r2SCAN predicts that Mg₂TiO₄ (P4₁22) has a bulk modulus of 160 GPa. Experiment gives Mg2TiO4 (cubic inverse spinel, Fd-3m) a bulk modulus of 152 GPa (ultrasonic measurements).
r2SCAN gives EuBN₂ (R3̄c) a bulk modulus of 133 GPa.
r²SCAN+rVV10 predicts that Cs₃Tl₂Cl₉ (R3̄c) has a bulk modulus of 18 GPa.
r2SCAN predicts that CaY₂Pt₉ (R3̄m) has a bulk modulus of 181 GPa.
r2SCAN gives NpPt (Cmcm) a bulk modulus of 105 GPa.
r2SCAN gives Y(SO₄)(OH) (P2₁/c) a bulk modulus of 70 GPa.
r2SCAN gives La4PdO7 (C2/m) a bulk modulus of 127 GPa.
r2SCAN gives V₁₁Ge₈ (Pnma) a bulk modulus of 129 GPa.
r2SCAN predicts that CrNb₂Te₄ (C2/m) has a bulk modulus of 64 GPa.
r2SCAN predicts that Co₅RhS₈ (F4̄3m) has a bulk modulus of 114 GPa.
r2SCAN gives Sc₃Rh₂Sn (P4/mmm) a bulk modulus of 108 GPa.
r2SCAN gives Mg₂TiGeN₄ (Pmn2₁) a bulk modulus of 154 GPa.
r2SCAN predicts that Na6HF5 (C2/m) has a bulk modulus of 48 GPa.
r2SCAN predicts that bct Sn (I4/mmm) has a bulk modulus of 50 GPa. Measurements on it find a bulk modulus of 56.65 GPa (body-centered tetragonal, high-pressure phase, extrapolated to zero pressure, diamond anvil XRD).
r2SCAN predicts that HfZrO (P21/c) has a bulk modulus of 174 GPa.
r2SCAN predicts that FrIrO₃ (P6₃/mmc) has a bulk modulus of 41 GPa.
r2SCAN gives Ni2InSn (Pmm2) a bulk modulus of 123 GPa.
r2SCAN predicts that Y₆AsS₅ (C2/m) has a bulk modulus of 96 GPa.
r2SCAN predicts that Y₈PdGa₂ (C2/m) has a bulk modulus of 55 GPa.
r2SCAN predicts that YCr₆S₈ (R3̄) has a bulk modulus of 69 GPa.
r2SCAN gives Sr₈Ru₃N₈ (C2/m) a bulk modulus of 68 GPa.
r2SCAN predicts that HgZnS₂ (I4̄2d) has a bulk modulus of 68 GPa.
r2SCAN predicts that Ca₂IrCu₃Ge₄ (P4̄m2) has a bulk modulus of 98 GPa.
r2SCAN predicts that Heusler ScPd₂Al (Fm3̄m) has a bulk modulus of 143 GPa.
r2SCAN gives TlCuPSe₃ (P2₁/c) a bulk modulus of 23 GPa.
r2SCAN predicts that BiSc₂MoO₈ (Cmmm) has a bulk modulus of 171 GPa.
r²SCAN+rVV10 predicts that Sr(OH)₂·H₂O (Pmc2₁) has a bulk modulus of 54 GPa.
r2SCAN gives dolomite CaMg(CO3)2 (R-3) a bulk modulus of 99 GPa. When it is measured, the bulk modulus is 94.9 GPa (dolomite, ordered, single crystal, ultrasonic).
r2SCAN gives ZnGaCr4S8 (F-43m) a bulk modulus of 86 GPa.
r2SCAN gives Sc2Ni2Zn (C2/c) a bulk modulus of 111 GPa.
r2SCAN predicts that WFeSn (F4̄3m) has a bulk modulus of 203 GPa.
r2SCAN predicts that Hf₂MoIr (P4/mmm) has a bulk modulus of 198 GPa.